Computed values

Compound  Symmetry  Case  Method  Remark  Result  measured
MgRuGa intermetallic  -  (100)-oriented film, ≈10-Å-thick layer with the outermost Ga substituted by In, indices in the ordered crystal's lattice basis  HISS  -  density of states within about 0.2 eV of the Fermi level 0.379 states/eV per atom  -
Sn3TaS7Se  P3m1  -  HSE06+D3(BJ)  -  density of states within about 0.4 eV of the Fermi level 0.152 states/eV per atom  -
AgCuAl4 intermetallic  P3m1  -  DFT (LDA)  -  density of states within about 0.4 eV of the Fermi level 0.320 states/eV per atom  -
Mg2PdSn2 intermetallic  -  (101)-oriented film, ≈9-Å-thick layer with the outermost Mg substituted by Cd, indices in the ordered crystal's lattice basis  DFT-r2SCAN  -  density of states within about 0.2 eV of the Fermi level 0.205 states/eV per atom  -
Ga4In2Te3S3  -  two-dimensional (2D) nanosheet  DFT-PBEsol  doubtful  ionization energy 5.50 eV  -
Ca2SF2  -  (11-20)-oriented film, ≈10-Å-thick layer with the outermost Ca substituted by Zn, indices in the ordered crystal's lattice basis  DFT-PBEsol  -  mean distance to the nearest neighbour 2.152 Å; height between the outermost atoms 8.027 Å; distance from a replaced site to the nearest atom of the rest of the film 1.887 Å  -
Co5Pt2Pd intermetallic  R3m  Ni_Pt (site 1 of 2), 12.5% Ni-doped  DFT-r2SCAN  -  density of states within about 0.4 eV of the Fermi level 0.877 states/eV per atom; spin polarisation near the Fermi level -67.10 %; net spin moment of the cell 41.65 μB; largest spin moment on one atom 2.100 μB  -
V4CrMn  P4/mmm  (110) surface, 4.1 Å film  DFT-PBEsol  -  calculated band gap 0.00 eV  -
BiMnSe3  P21/m  -  DFT-PBEsol  without LO-TO splitting  highest zone-center phonon frequency 278 cm-1  -
LaInO (lanthanum indium oxide)  P4/nmm  (100) facet, 8.1-Å-thick slab  HISS+SOC  -  work function 2.85 eV  -
TlNiGaF6 (thallium nickel gallium fluoride)  P312  (11-20) facet, 7.8-Å-thick slab  DFT-PBEsol  -  ionization energy 6.18 eV  -
ScSiGeTaO8  I-4m2  -  DFT-PBEsol  -  elastic Debye temperature 615.4 K  -
PbZnCdGeAs4  I-4  -  DFT-PBEsol  -  formation energy 0.00 eV/atom  -
cubic antiperovskite Ca3GeO  -  C_O, 25% C-doped  DFT-PBEsol  doubtful: the moment doesn't fit the electron count, so bands are partly filled on this k-mesh  calculated gap between filled and empty levels 0.000 eV  -
α-NiMoO4  C2/m  -  HLE17  -  largest spin moment on one atom 1.603 μB  ordered moment 1.62 μB (for Ni, 1.5 K, neutron powder diffraction)
NaTaN2  I-42d  -  HISS  doubtful  hole mass (harmonic mean over directions) 1.248 m_e  -
Mn3Fe3Ge2 (manganese iron germanide)  P-6m2  As_Ge (site 1 of 2), 1 of 6 replaced  PBEsol+DMFT  -  largest lasting moment of a d shell in the paramagnet 2.864 μB; largest instantaneous moment of a d shell 3.224 μB  -
Ce2N2Se (11-20) surface  P-3m1  7.8-Å-thick slab  DFT-r2SCAN  -  ionization energy 4.42 eV  -
wurtzite-derived Mg2PN3  -  B_P, 1 of 6 replaced  HLE16  -  net spin moment of the cell 2 μB; largest spin moment on one atom 0.608 μB  -
chalcopyrite AgAlS2  I-42d  Ta substituting for Ag, 1 in 10  DD-RSH-CAM  -  calculated widest gap near the Fermi level 2.049 eV; calculated gap between filled and empty levels 1.006 eV; net spin moment of the cell 4 μB; largest spin moment on one atom 1.856 μB  undoped AgAlS2 (I-42d): band gap 3.13 eV (single crystal, room-temperature gap)
Th2S2SeH2  R-3m  two-dimensional (2D) nanosheet, 1L  rVV10  -  ionization energy 7.30 eV  -
LaY4Ag intermetallic  P4/mmm  Cd_Ag, 1 of 4 replaced  DFT-PBEsol  -  substitution energy -0.08 eV  -
TiW2CrN2 (titanium tungsten chromium nitride)  P4mm  -  MACE-MPA-0 (machine-learned potential)  -  lowest optical phonon at the zone centre (negative if imaginary) 75.75 cm⁻¹  -
Ti4MoAl3 intermetallic  P4/mmm  Ge_Al (site 2 of 3), 1 of 12 replaced  DFT-r2SCAN  -  lattice constant a 4.269 Å; lattice constant c 6.978 Å; mean distance from the doped site to its 12 nearest neighbours 2.801 Å; change in volume per atom -0.282 %  -
Ba2WO5 (barium tungsten oxide)  Pnma  Cs_Ba (site 1 of 2), 1 of 8 replaced  MS0  -  net spin moment of the cell 1.003 μB; largest spin moment on one atom 0.269 μB  -
IrCoAl2 intermetallic  P4/mmm  (110) facet, 10.3-Å-thick slab  DFT-r2SCAN  -  density of states within about 0.2 eV of the Fermi level 0.364 states/eV per atom; spin polarisation near the Fermi level -26.13 %; largest spin moment on one atom 1.181 μB  -
ZrNb2Mo intermetallic  P4/mmm  (110) facet, 4.6-Å-thick slab  DFT (LDA)  -  work function 3.94 eV  -
CuNi5Se8 (copper nickel selenide)  F-43m  Sn_Ni (4-fold site), 5% Sn-doped  DFT-r2SCAN  -  lattice constant a 10.08 Å; mean distance from the doped site to its 4 nearest neighbours 2.619 Å; change in volume per atom 2.785 %  -
CdZn2CuSc3Si2  Amm2  -  DFT-r2SCAN  -  mean distance from Cd to its 12 nearest neighbours 2.910 Å  -
γ-Nb4N3  -  Co_Nb (4-fold site), 25% Co-doped  r2SCAN+rVV10  -  density of states within about 0.4 eV of the Fermi level 0.633 states/eV per atom  -
Ag4Au4Sn intermetallic  Imm2  -  DFT-HSE06  -  formation energy -0.06 eV/atom  -
iron pernitride (010) surface  Pnnm  11.4-Å-thick slab  DFT-r2SCAN  -  surface energy 1.39 J/m2  -